Q: What does PBEsol give for Cr$_{6}$HfP$_{4}$ (space group #187) (remark: without LO-TO splitting)?
A: The highest phonon wavenumber at q = 0 (without LO–TO splitting) is 484 cm⁻¹.

Q: What does PET-OMat-S (machine-learned potential) give for Sc$_{4}$CAs$_{2}$ (space group #139) (remark: without LO-TO splitting)?
A: The highest phonon wavenumber at q = 0 (without LO–TO splitting) is 608 cm⁻¹.

Q: What does EAM (force field) give for AgCu$_{7}$ (space group #225) (remark: without LO-TO splitting)?
A: The highest phonon wavenumber at q = 0 (without LO–TO splitting) is 263 cm⁻¹.

Q: What does HSE06 give for GaNi$_{5}$P (space group #123) (remark: without LO-TO splitting)?
A: The highest phonon wavenumber at q = 0 (without LO–TO splitting) is 404 cm⁻¹.

Task: estimate the MACE-MPA-0 (machine-learned potential) result for 4H-Ge ([0001], [11-20] shear strain component = +1.5%) (remark: without LO-TO splitting).
Answer: highest phonon wavenumber at q = 0 (without LO–TO splitting) 275 cm⁻¹
Experimentally, unstrained Ge (diamond, Fd-3m) has a highest zone-centre phonon of 300.6 cm⁻¹ (Raman).

Q: What does PBEsol give for ordered ScSe$_{0.2}$Te$_{0.8}$ (space group #166) (remark: without LO-TO splitting)?
A: The highest phonon wavenumber at q = 0 (without LO–TO splitting) is 243 cm⁻¹.

Task: estimate the SevenNet-l3i5+D3(BJ) (machine-learned potential) result for Bi$_{2}$Na$_{2}$O$_{2}$SSe (space group #99) (remark: without LO-TO splitting).
Answer: highest phonon wavenumber at q = 0 (without LO–TO splitting) 460 cm⁻¹

Task: estimate the MACE-MPA-0 (machine-learned potential) result for Ti3Ni2Ga3 (space group P-62m) (remark: without LO-TO splitting).
Answer: highest phonon wavenumber at q = 0 (without LO–TO splitting) 235 cm⁻¹

Q: What does r2SCAN give for Al$_{3}$Np (space group #221) (+4.5% [110] uniaxial strain) (remark: not the ground state; doubtful; without LO-TO splitting)?
A: The highest phonon wavenumber at q = 0 (without LO–TO splitting) is 271 cm⁻¹.

Task: estimate the LDA result for CBrN (space group #129) (external pressure of 0.5 GPa) (remark: without LO-TO splitting).
Answer: highest phonon wavenumber at q = 0 (without LO–TO splitting) 2207 cm⁻¹
Experiment gives CBrN (Pmmn) at ambient pressure a highest zone-centre phonon of 2190 cm⁻¹ (polycrystal, 78 K, Raman).

Q: What does PET-MAD-S 1.6 (machine-learned potential) give for Ba2SrAl2As4 (space group C2/m) (remark: without LO-TO splitting)?
A: The highest phonon wavenumber at q = 0 (without LO–TO splitting) is 371 cm⁻¹.

Task: estimate the r2SCAN+D3(BJ) result for Ba2Ag2ZnO2Se2 (space group I4/mmm) (remark: without LO-TO splitting).
Answer: highest phonon wavenumber at q = 0 (without LO–TO splitting) 387 cm⁻¹

Task: estimate the r2SCAN result for scheelite-type ReRbO$_{4}$ (remark: without LO-TO splitting).
Answer: highest phonon wavenumber at q = 0 (without LO–TO splitting) 1000 cm⁻¹

Q: What does Stillinger-Weber (force field) give for Cd2Hg4S3Se3 (space group P3m1) (remark: without LO-TO splitting)?
A: The highest phonon wavenumber at q = 0 (without LO–TO splitting) is 344 cm⁻¹.

Task: estimate the PBEsol result for Ca5In4Al (space group P4/mmm) (remark: without LO-TO splitting).
Answer: highest phonon wavenumber at q = 0 (without LO–TO splitting) 217 cm⁻¹

Q: What does r2SCAN give for ordered Hf$_{0.75}$Zr$_{0.25}$O$_{2}$ (space group #38) ((001)-plane biaxial strain: +1%) (remark: without LO-TO splitting)?
A: The highest phonon wavenumber at q = 0 (without LO–TO splitting) is 677 cm⁻¹.

Task: estimate the PBEsol result for 2H-GaCuO$_{2}$ (space group #194) (+2% [0001] uniaxial strain) (remark: without LO-TO splitting).
Answer: highest phonon wavenumber at q = 0 (without LO–TO splitting) 712 cm⁻¹
In the lab, unstrained GaCuO2 (rhombohedral delafossite, R-3m) shows a highest zone-centre phonon of 729 cm⁻¹ (Raman spectroscopy).

Task: estimate the r2SCAN result for hexagonal U$_{3}$O$_{8}$ (remark: doubtful; without LO-TO splitting).
Answer: highest phonon wavenumber at q = 0 (without LO–TO splitting) 485 cm⁻¹

Task: estimate the BLYP result for IrNbBa$_{2}$O$_{6}$ (space group #225) (remark: without LO-TO splitting).
Answer: highest phonon wavenumber at q = 0 (without LO–TO splitting) 702 cm⁻¹

Task: estimate the MACE-MPA-0 (machine-learned potential) result for Cu$_{2}$Ni$_{7}$ (space group #189) (remark: without LO-TO splitting).
Answer: highest phonon wavenumber at q = 0 (without LO–TO splitting) 276 cm⁻¹

Task: estimate the MACE-MPA-0 (machine-learned potential) result for Ga$_{3}$Ni$_{12}$Co (space group #123) (remark: without LO-TO splitting).
Answer: highest phonon wavenumber at q = 0 (without LO–TO splitting) 261 cm⁻¹

Q: What does PBEsol give for As$_{4}$GeS$_{8}$ (space group #216) (remark: without LO-TO splitting)?
A: The highest phonon wavenumber at q = 0 (without LO–TO splitting) is 366 cm⁻¹.

Q: What does PBEsol give for Y3Sb2Se (space group Immm) (remark: without LO-TO splitting)?
A: The highest phonon wavenumber at q = 0 (without LO–TO splitting) is 198 cm⁻¹.

Task: estimate the MEAM (force field) result for Co$_{2}$Fe$_{2}$Mn$_{3}$ (space group #160) (remark: without LO-TO splitting).
Answer: highest phonon wavenumber at q = 0 (without LO–TO splitting) 268 cm⁻¹